ε-vanadyl phosphate [No. 9] was studied in r2SCAN, of the electrons alone, at long wavelengths, where its Δn equals 0.163 and its n equals 2.061.
Within DFT (r2SCAN), Zn4Ta2O9 [No. 165] is found to have a high-frequency dielectric constant ε_∞ (r2SCAN) of 4.48.
Within DFT (r2SCAN), Na3Au2InO4 [I222] is found to have a K_0 of 40 GPa.
The (010) surface of NiPtP4 [No. 14] (no spin) was studied in DFT (r2SCAN), where its IP equals 5.41 eV.
Within hybrid DFT (HSE06), KCuSiTe3 [No. 198] is found to have a calculated direct gap E_g^dir of 2.01 eV.
Mg2Cu6Si3 [No. 72] was studied in r2SCAN, from the Fermi surface, where its mean plasma frequency equals 3.86 eV.
Within DFT-PBEsol, TiV4C [No. 139] is found to have a K_0 of 211 GPa.
Tm3O4F [No. 12] was studied in DFT (r2SCAN) (remark: 4f moments left out), where its magnetic moment equals 0.00 Bohr magnetons per atom.
Within Meep, on r2SCAN with the gap of HSE06, BiIr2SbSe2 [No. 4] is found to have an extinction ratio of the wire grid at 365 nm of 56.5 dB and a transmittance of the wire-grid polariser at a wavelength of 365 nm of 59 %.
zinc-blende HgSe [F-43m] was studied in r2SCAN+rVV10, where its mean atomic volume equals 29.0 Å^3/atom. As measured, it has a volume of 28.07 Å³/atom (diffraction).
Cs2CuSbSe4 [No. 70] was studied in DFT (r2SCAN), where its formation energy from the elements equals -0.73 eV/atom.
Within DFT (r2SCAN), Re6OsIr [No. 25] is found to have a formation energy from the elements of -0.14 eV/atom.
Within r2SCAN+rVV10, Mg3HgPo4 [Pmn21] is found to have a magnetic moment of 0.00 Bohr magnetons per atom.
Within isotropic Eliashberg theory in r2SCAN, MoB [Pnma] (spin-orbit: if heavy) is found to have an isotropic Migdal–Eliashberg critical temperature of 12.8 K.
Within DFT (r2SCAN), bismuth indate (BiInO3) [No. 161] is found to have a low-frequency dielectric constant of 31.4. As measured, BiInO3 (Pnma) has a static permittivity of 45 (film, impedance analyser).
Within DFT (r2SCAN), Os2IrB6 [No. 63] is found to have a magnetic moment of 0.00 Bohr magnetons per atom.